{"formula": "KAg2SbSe4", "sg": "I-42m, no. 121", "case": "-0.5% biaxial strain parallel to (100)", "xc": "DFT-PBEsol", "volume [Å³/atom]": 28.0}
{"formula": "zinc tantalate (ZnTa2O6)", "sg": "C2/m, no. 12", "case": "same cell size and shape as CdTa2O6", "xc": "DFT-PBEsol", "remark": "without LO-TO splitting", "ω_max(Γ) [1/cm]": 824}
{"formula": "ordered Sc0.75In0.25N", "sg": "Cmmm, no. 65", "xc": "DSH", "calculated direct band gap [eV]": 2.046}
{"formula": "Ti4Si3Pt", "sg": "Cmmm, no. 65", "xc": "PET-MAD-S 1.6 (machine-learned potential)", "E_form [eV/atom]": -0.71}
{"formula": "Pb2Sn2S3Se", "sg": "Cm, no. 8", "xc": "DFT-r2SCAN", "minimum optical phonon frequency ω_min at the Γ point (imaginary modes negative) [1/cm]": -53.29}
{"formula": "SrCd2Bi2", "sg": "P-3m1, no. 164", "xc": "DFT-PBEsol", "remark": "without LO-TO splitting", "ω_max(Γ) [1/cm]": 118}
{"formula": "indium monoselenide (InSe)", "sg": "C2/m, no. 12", "case": "-3% [001] uniaxial strain", "lab value": "unstrained InSe (gamma (layered), R3m): highest zone-centre phonon = 227 cm⁻¹ (Raman)", "xc": "HSE06+D3", "remark": "without LO-TO splitting", "ω_max(Γ) [1/cm]": 227}
{"formula": "Be2ZnSe3", "sg": "Cc, no. 9", "xc": "DFT-PBEsol", "E_form [eV/atom]": -0.75}
{"formula": "Ag2CuAl", "sg": "P4mm", "xc": "DFT-r2SCAN", "electronic DOS in a window of about ±0.2 eV centered on the Fermi energy [states/eV per atom]": 0.242, "mean carrier speed at the Fermi energy [10⁵ m/s]": 11.16, "direction-averaged ω_p [eV]": 7.672, "bare in-plane plasma frequency ω_p,ab [eV]": 7.867, "c-axis Drude plasma frequency [eV]": 7.266, "orientation-averaged ρλ product [10⁻¹⁶ Ω m²]": 10.11}
{"formula": "Pb4Hg2SnTe7", "sg": "R3m, no. 160", "xc": "DFT-r2SCAN", "volume [Å³/atom]": 32.5}
{"formula": "LaScIn", "sg": "P4/nmm", "xc": "DFT-PBEsol", "volume [Å³/atom]": 28.7}
{"formula": "ThOsH6", "sg": "R-3m, no. 166", "xc": "DFT-HSE06", "volume [Å³/atom]": 8.5}
{"formula": "Zn2In3", "sg": "P-3m1, no. 164", "xc": "DFT-PBEsol", "c-axis resistivity scaling figure of merit (ρ_0λ) [10⁻¹⁶ Ω m²]": 7.987}
{"formula": "SiGe5O12", "sg": "P1, no. 1", "xc": "DFT-PBEsol", "maximum zone-centre vibrational frequency of the computational cell [1/cm]": 1017, "E_mix (ref. SiO2 and GeO2, both C2/c) [meV atom⁻¹]": 5.978}
{"formula": "argutite (germanium dioxide)", "case": "-1% [110] uniaxial strain", "lab value": "unstrained GeO2 (P42/mnm): static permittivity = 14.5 (single crystal, in the basal plane, infrared reflectance)", "xc": "r2SCAN+D3(BJ)", "static dielectric constant": 12.3}
{"formula": "AgIn2PSe2", "sg": "I-4m2, no. 119", "case": "+1% biaxial strain parallel to (001)", "xc": "DFT-HSE06", "volume [Å³/atom]": 27.6}
{"formula": "Y3Au3Ag3AlGa2", "sg": "Imm2, no. 44", "xc": "DFT-r2SCAN", "E_form [eV/atom]": -0.54}
{"formula": "Ni3S", "sg": "Cmcm, no. 63", "case": "same cell size and shape as Pd3S", "xc": "DFT-PBEsol", "remark": "without LO-TO splitting", "ω_max(Γ) [1/cm]": 292}
{"formula": "YPd5Ge", "sg": "P4/mmm, no. 123", "xc": "PET-OMAD-S (machine-learned potential)", "compression modulus [GPa]": 145}
{"formula": "CdGeN2", "sg": "I-4m2", "xc": "DFT-HSE06", "remark": "without LO-TO splitting", "ω_max(Γ) [1/cm]": 990}
{"formula": "LaBiAl2O6", "sg": "I4mm", "xc": "G0W0+BSE", "refractive index at 589 nm including excitonic effects": 2.277}
{"formula": "TiTaSi", "sg": "P4/nmm, no. 129", "xc": "PBEsol+DMFT", "long-time d-shell moment in the paramagnet (maximum over sites) [μB]": 0.102, "largest instantaneous d-shell magnetic moment [μB]": 1.630, "QP mass enhancement": 1.118}
{"formula": "Zr3Cu2NiGa3", "sg": "P-62m, no. 189", "xc": "DFT-HSE06", "volume [Å³/atom]": 16.1}
{"formula": "lithium thioindate (LiInS2)", "sg": "I4/mcm, no. 140", "lab value": "LiInS2 (Pna21): band gap = 3.57 eV (298 K)", "xc": "CAM-B3LYP", "calculated E_gap [eV]": 5.52}
{"formula": "CsAu2F3", "sg": "Immm, no. 71", "xc": "DFT-PBEsol", "volume [Å³/atom]": 20.3}
{"formula": "WPtCu", "sg": "P4/nmm, no. 129", "xc": "DFT-PBEsol", "remark": "without LO-TO splitting", "ω_max(Γ) [1/cm]": 237}
{"formula": "Mg3PbSe4", "sg": "Pmmm", "xc": "DFT-PBEsol", "calculated direct band gap [eV]": 1.290}
{"formula": "TaCoAl", "sg": "Imma, no. 74", "xc": "MACE-MPA-0 (machine-learned potential)", "volume [Å³/atom]": 14.0}
{"formula": "CaRuO4", "sg": "I41/a, no. 88", "case": "+0.5% biaxial strain parallel to (001)", "xc": "DFT-r2SCAN", "highest spin magnetic moment among all atomic sites [μB]": 0.905, "strain energy [meV atom⁻¹]": 0.349, "direction-averaged in-plane stress σ_ip (positive for tension) [GPa]": 0.858}
{"formula": "strontium orthogermanate (Sr2GeO4)", "sg": "P21/m, no. 11", "case": "external pressure of 4 GPa", "xc": "evGW0@r2SCAN", "calculated direct band gap [eV]": 6.484}
{"formula": "TaRe3S4Se4", "sg": "P3m1, no. 156", "xc": "HSE06+D3(BJ)", "magnetic moment per atom [μB per atom]": 0.11}
{"formula": "Rb2BaCd2O4", "sg": "C2/m, no. 12", "xc": "DSH", "calculated direct band gap [eV]": 4.147}